Computed values

Task: estimate the BLYP result for HfZr2VN4 [P4mm].
Answer: magnetization M 0.21 μB/atom

Q: What does PBEsol give for Cu [Fm-3m]?
A: The C44 is 91.79 GPa, the polycrystalline Poisson's ratio ν (Hill average) is 0.342, the longitudinal wave velocity of the polycrystalline aggregate is 5.142 km/s, the polycrystalline transverse sound velocity is 2.519 km/s and the elastic-constant Debye temperature TD is 373.9 K.
In experiments on it, the C44 is 75.42 GPa (295 K, reviewed average of published adiabatic measurements), the Poisson's ratio is 0.326, the longitudinal speed of sound is 4759 m/s (fcc, bulk waves), the transverse speed of sound is 2300 m/s (298 K) and the Debye temperature is 315 K (fcc, 298 K).

Task: estimate the PBE result for NaLaBi [I4/mmm].
Answer: ΔHf -0.47 eV/atom

Q: What does HSE06@PBE give for chalcopyrite magnesium silicon diphosphide?
A: The calculated minimum vertical band gap is 1.934 eV.
In the lab, it shows a band gap of 2.34 eV (chalcopyrite, UV-vis-NIR transmittance).

Q: What does PBEsol give for TaWO5 [Amm2] (under biaxial strain of +4.5% in the (100) plane)?
A: The average DOS within approximately ±0.2 eV of the Fermi level is 0.358 states/eV per atom, the E(ε) − E(0) is 77.07 meV atom⁻¹ and the average in-plane stress (tensile positive) is 18.02 GPa.

Task: estimate the PBEsol result for SnGeSi2O8 [P1] (+1.2% biaxial strain in the (001) plane).
Answer: calculated minimum vertical band gap 3.175 eV

Q: What does PBE give for Ba3Mg2Hf3Bi10 [Amm2]?
A: The V/N is 30.8 Å³/atom.

Q: What does Stillinger-Weber (force field) give for ordered Cd0.75Hg0.25Te [P3m1] (under biaxial strain of -0.5% in the (0001) plane)?
A: The E(ε) − E(0) is 0.414 meV atom⁻¹ and the average in-plane stress (tensile positive) is -0.395 GPa.

Q: What does PBE give for NbReSi4 [C2/m] (under biaxial strain of +1.6% in the (001) plane)?
A: The d_max from Nb to its first coordination shell is 2.684 angstrom and the relative change in the (001) interplanar spacing is -0.841 %.

Q: What does rigid-ion Morse (force field) give for Li8GeO6 [R-3]?
A: The bulk modulus B is 143 GPa.

Q: What does PBE+D3(BJ) give for Na3AsSe4 [P-42_1c] (remark: doubtful: it includes the strain energy of another functional's geometry)?
A: The ΔHf is -0.75 eV/atom.

Task: estimate the HSE06 result for Pb3ZrTi2O9 [Cmmm] (P = 2.5 GPa).
Answer: calculated minimum vertical band gap 3.308 eV

Q: What does MACE-MPA-0 (machine-learned potential) give for TiTaNbCo9 [P4mm] (under biaxial strain of -0.8% in the (100) plane)?
A: The V/N is 11.9 Å³/atom.

Q: What does PBE give for WCu5 [P6_322]?
A: The ΔHf is 0.33 eV/atom.

Task: estimate the r2SCAN result for PbRu2TiO6 [R3] (remark: doubtful: it includes the strain energy of another functional's geometry).
Answer: ΔHf -1.59 eV/atom

Task: estimate the PBE result for ordered Ge0.2Si0.8C [R3m] (under biaxial strain of +1.5% in the (0001) plane).
Answer: electron effective mass m* 0.33 m_e

Q: What does PBEsol+D3 give for cadmium(II) telluride (under biaxial strain of +1.5% in the (001) plane)?
A: The calculated VBM–CBM gap is 0.66 eV.
When unstrained CdTe (zincblende, F-43m) is measured, the band gap is 1.43 eV (298 K).

Task: estimate the PBEsol result for Sn2GeTe3 [P-3m1] (under biaxial strain of -2% in the (11-20) plane).
Answer: relative change in the (11-20) interplanar spacing 1.762 %

Q: What does MACE-MPA-0 (machine-learned potential) give for ordered SnSe0.5Te0.5 [Cm] (under uniaxial strain of +0.75% in the [001] direction)?
A: The E(ε) − E(0) is 0.184 meV atom⁻¹ and the stress along the uniaxial loading direction (positive for tension) is 0.250 GPa.

Task: estimate the PBE result for lutetium(III) fluoride [P-3c1] (under uniaxial strain of +2.4% in the [0001] direction).
Answer: calculated VBM–CBM gap 8.18 eV

Q: What does GFN1-xTB (tight binding) give for W3MoS4Se4 [Pm] (under uniaxial strain of -0.75% in the [010] direction)?
A: The electron effective mass m* is 0.84 m_e.

Task: estimate the PBEsol result for A15 Nb3Ga [Pm-3n].
Answer: average DOS within approximately ±0.2 eV of the Fermi level 1.563 states/eV per atom

Task: estimate the PBE result for Ti2NbVSe8 [Pmmm].
Answer: crystal density 5.299 g/cm^3, mean distance to the closest neighbouring atom 2.501 angstrom, unit-cell edge length a 3.501 angstrom, b lattice parameter 8.805 angstrom, unit-cell edge length c 8.858 angstrom and average distance from the Se site to its 3 nearest neighbors 2.544 angstrom

Q: What does r2SCAN give for RbKCa2F6 [Fm-3m] (under uniaxial strain of +2% in the [001] direction)?
A: The E(ε) − E(0) is 2.044 meV atom⁻¹ and the stress along the uniaxial loading direction (positive for tension) is 2.161 GPa.

Task: estimate the Stillinger-Weber (force field) result for ordered Cd0.8Hg0.2Se [P3m1] (under biaxial strain of +1.2% in the (0001) plane).
Answer: V/N 28.2 Å³/atom

Q: What does PBEsol give for Ca2Ti2MnO8 [C2/m] (remark: without LO-TO splitting)?
A: The highest-frequency Γ mode without LO–TO splitting is 674 cm^-1.

Task: estimate the PBEsol result for Ge2SSe [Pmn21] (remark: doubtful).
Answer: electron effective mass m* 0.26 m_e

Q: What does r2SCAN give for Li2TaNbO6 [C2] (+2% biaxial strain in the (100) plane, other dimensions held)?
A: The hole effective mass (harmonic mean over directions) is 1.616 m_e, the E(ε) − E(0) is 4.641 meV atom⁻¹ and the average in-plane stress (tensile positive) is 3.400 GPa.

Q: What does PBEsol give for OsFeSb3As [Pm] (-3% uniaxial strain along [010])?
A: The E(ε) − E(0) is 11.74 meV atom⁻¹ and the stress along the uniaxial loading direction (positive for tension) is -6.928 GPa.

Task: estimate the MS2 result for rock-salt gallium monophosphide [Fm-3m].
Answer: average DOS within approximately ±0.2 eV of the Fermi level 0.521 states/eV per atom, mean Fermi speed 7.937 10⁵ m/s and energy relative to zinc blende 420.3 meV atom⁻¹

Q: What does PBEsol give for ordered Hf0.5Zr0.5O2 [P-4m2] (under biaxial strain of +1.5% in the (001) plane)?
A: The E(ε) − E(0) is 8.455 meV atom⁻¹ and the average in-plane stress (tensile positive) is 8.463 GPa.

Task: estimate the PBE+D3(BJ) result for Sn3Se4Te2 [P-3m1] (-2% biaxial strain in the (0001) plane) (remark: doubtful: the k-mesh, or the interpolation on it, may be too coarse).
Answer: average DOS within approximately ±0.2 eV of the Fermi level 0.286 states/eV per atom